According to BEEF-vdW, Ta2OsIr2NiZn2 [C2] (remark: doubtful: it includes the strain energy of another functional's geometry) has an E_form of -0.3 eV per atom. According to PET-OMat-S (machine-learned potential), Cs₄Na₄Tl₄BiSb₃ [R3m] has a volume of 42 Å³/atom. At the rMS-RPBEl level, InB7P6As2 [P3m1] (-1.6% biaxial strain in the (0001) plane) shows a N(E) within ~0.4 eV of E_F of 0.101 states/eV per atom. At the r2SCAN level, HfWTi₂Si₄ [Pmm2] (external pressure of 3 GPa) shows a volume of 15 Å³/atom. According to r2SCAN, Mo₄Nb [I4/m] (in the Mo₄Cr lattice) has a N(E) within ~0.2 eV of E_F of 0.474 states/eV per atom. At the PBEsol+SOC level, Fe₆Al₂O [Fm-3m] (all spins aligned parallel) shows a net magnetization of 0.9 μB/atom. According to r2SCAN, MgHgZn₂TeSe₃ [P1] has an E − E(Cm order, 67% unlike pairs) of -6.589 meV/atom. At the r2SCAN level, Ba₂Sc₂O₅ [P4/mmm] shows a volume of 16 Å³/atom. At the GW (G0W0@r2SCAN) level, Na₃Ag₃Bi₂ [R-3m] shows an absorption edge at α = 10 μm⁻¹ of 1.062 eV, an optical reflectivity at a wavelength of 589 nm of 56.21 %, a real part of the complex refractive index at 589 nm of 3.921, an extinction coefficient k at 589 nm of 3.406, a real part of the complex refractive index at 193 nm of 0.877 and an extinction coefficient k at 193 nm of 1.585. According to r2SCAN, LaAuSi [P6₃mc] (in the LaAuGe lattice) (remark: doubtful: the average over energy may be far from the value at the Fermi level itself, and can even change the other way) has a N(E) within ~0.2 eV of E_F of 0.416 states/eV per atom. At the LDA level, Ti2GaC MAX phase [P63/mmc] shows a N(E) within ~0.2 eV of E_F of 0.353 states/eV per atom. At the PBEsol level, Ru₂NiPtSi₂ [P4/mmm] (remark: without LO-TO splitting) shows a highest Γ-point phonon frequency of 360 cm^-1. According to r2SCAN+rVV10, γ-germanium telluride (external pressure of 2 GPa) has an a-axis length of 11.75 angstrom, a b lattice parameter of 4.154 angstrom, a cell parameter along the c axis of 4.154 angstrom, a calculated density of 6.561 g/cm³, a mean NN distance of 2.937 angstrom and a min. Ge–1NN distance of 2.937 angstrom. In experiments on GeTe (R3m) at ambient pressure, the density is 6.14 g/cm³. At the PBEsol level, davemaoite (calcium metasilicate) [Pm-3m] shows a compression modulus of 231 GPa. Experimentally, it has a bulk modulus of 246 GPa (perovskite, 298 K, extrapolated to zero pressure (unquenchable phase), K0' fixed at 4, XRD compression). According to HSE06, wadsleyite-type zinc silicate (+3% isotropic strain within the (001) plane) has a volume of 10 Å³/atom. Experimentally, unstrained Zn2SiO4 (Imma) has a volume of 9.90 Å³/atom (diffraction). At the r2SCAN level, scandium(III) sulfide (Sc₂S₃) [Fddd] (-1.2% isotropic strain within the (001) plane) shows a directionally averaged hole effective mass (harmonic mean) of 0.505 m_0, a strain energy of 2.579 meV/atom and an average in-plane stress (σ_xx + σ_yy)/2 (tensile > 0) of -1.645 GPa.